La2NiBeI [P-6m2, #187] by r2SCAN+rVV10 => maximum local magnetic moment 0.08 Bohr magnetons, Js 0.01 T, absolute spin polarisation at the Fermi level 6 %, energetic preference for ferromagnetism over the lowest-lying alternative ordering 7 meV per magnetic atom
GdMoO4Cl [C2/m] by DFT (r2SCAN) => maximum local magnetic moment 6.88 Bohr magnetons, Js 0.00 T, energetic preference for ferromagnetism over the lowest-lying alternative ordering 0.0 meV per magnetic atom
RbFe2Cl6 [P-6m2], transition: Néel by r2SCAN+U fit to orders => θCW (fit to energies of magnetic configurations) 799 K
Li2MoO4 [Fddd] by DFT-PBE => formation enthalpy -2.18 eV per atom; vs measured: Li2MoO4 (R-3): formation enthalpy -1520 kJ/mol (298.15 K, National Bureau of Standards evaluation of thermochemical measurements)
Tb6OsIr [P21/m, #11] by DFT (r2SCAN) (remark: 4f moments left out) => total magnetic moment per atom 0.00 μ_B/atom
LuOI [R-3m] by r2SCANh => calculated smallest valence-to-conduction band separation at the same k-point 3.09 eV, calculated energy gap including spin-orbit interaction 2.67 eV, density ρ 7.62 g/cc, energy above the convex hull of competing phases 77 meV/atom
Cs2NiSb2 [Cmcm, #63] by mBJ => band gap calculated with the modified Becke–Johnson potential 0.76 eV
CrTiO4 [Cmmm, #65] by r2SCAN+rVV10 => formation enthalpy -2.76 eV per atom